DFT results

PBEsol run on Y2Ru3Co (R-3m), neutral yttrium vacancy, 24-atom cell, μ_i = μ_i(pure element) finished: formation energy = 3.7 eV
PBE run on Sc2TaNbN4 (P-6m2) (remark: doubtful) finished: Hill shear modulus = 191.9 GPa, polycrystalline Young's modulus (Hill) = 464.7 GPa, C11 = 529.6 GPa, C12 = 147.5 GPa, C13 = 127.8 GPa, C33 = 542.9 GPa
PBEsol run on WGeSi (I4mm), (110) surface, 9.2 Å film finished: average nearest-neighbor distance = 2.544 Å, distance between the top and bottom atomic planes of the slab = 7.273 Å, shortest interatomic contact = 2.492 Å
PET-OMat-S (machine-learned potential) run on In5GaP3As3 (P31m) finished: longitudinal sound velocity v_l (polycrystalline) = 4.337 km/s, transverse sound velocity v_t of the polycrystalline aggregate = 2.432 km/s, elastic Debye temperature θ_D = 268.6 K
PBEsol run on AuAg2 (P-3m1), (10-11) surface, thickness t = 9.6 Å finished: surface formation energy = 1.2 J m⁻²
PBE run on B11 TiAu (P4/nmm), Zr substituting for Ti, 1 in 16 finished: electronic DOS in a window of about ±0.4 eV centered on the Fermi energy = 0.626 states/eV per atom
HSE06 run on BiSbSeTe2 (R3m), nanosheet, 1-layer finished: theoretical E_g^dir = 1.448 eV
BLYP run on WSSe, sheet (remark: doubtful) finished: VBM depth below vacuum = 5.5 eV
RPBE+D3 run on InGaNAs (P3m1), (11-20) surface, thickness t = 3.7 Å (remark: doubtful: it includes the strain energy of another functional's geometry) finished: surface formation energy = 0.2 J m⁻²
PBEsol run on orthorhombic PtSi (Pnma), (010) surface, thickness t = 5.4 Å finished: workfunction = 4.9 eV [expt.: PtSi (Pnma): work function = 5.4 eV (approximate mid-value of reported values)]
PBE run on TiNbCN (R3m), neutral nitrogen vacancy, periodic cell with 28 atoms finished: electronic DOS in a window of about ±0.4 eV centered on the Fermi energy = 0.374 states/eV per atom
LDA run on rutile IrO2 (remark: doubtful: it includes the strain energy of another functional's geometry) finished: E_form = -1.1 eV atom⁻¹ [expt.: formation enthalpy = -243 kJ/mol (298 K, Barin thermochemical tables)]